Computed values

formula; symmetry; case; experiment; theory; remark; result
MgHfF6; R-3; -; -; HSE06 hybrid DFT; -; "theoretical direct band gap 9.707 eV; VRH shear modulus G 38.62 GPa; E_Hill 98.35 GPa; elastic stiffness c11 120.6 GPa; elastic stiffness c12 35.70 GPa; elastic stiffness c13 58.46 GPa"
hexagonal LiO; P63/mmc; -; highest zone-centre phonon = 788 cm⁻¹ (powder, Raman); r2SCAN+D3(BJ)-ATM; without LO-TO splitting; maximum zone-center phonon frequency (no LO-TO splitting) 842 cm⁻¹
monoclinic MgGaAlSe₂Te₂; C2; -; -; DFT (PBEsol); -; "transverse elastic wave velocity in the polycrystal 1.955 km/s; Debye temperature derived from elastic moduli 212.9 K"
orthorhombic SnS; Pnma; (001) in-plane biaxial strain of +3%, no out-of-plane cell relaxation; -; DFT (PBEsol); -; minimum optical phonon frequency ω_min at the Γ point (imaginary modes negative) 33.01 cm⁻¹
cubic Ca₂PdCu; Fm3̄m; -; -; HSE06 hybrid DFT; -; ΔE_f -0.4 eV atom⁻¹
Cs₂NaFeCl₆ double perovskite; Fm3̄m; -; -; HSE06 hybrid DFT; -; magnetization M 0.5 Bohr magnetons per atom
YNiCuSi2; I-4m2; -; -; BLYP; -; volume per atom 16 Å3/atom
monoclinic Li₂ThGeSe₄; P2/m; -; -; r2SCAN meta-GGA; -; m_e* 0.75 m_0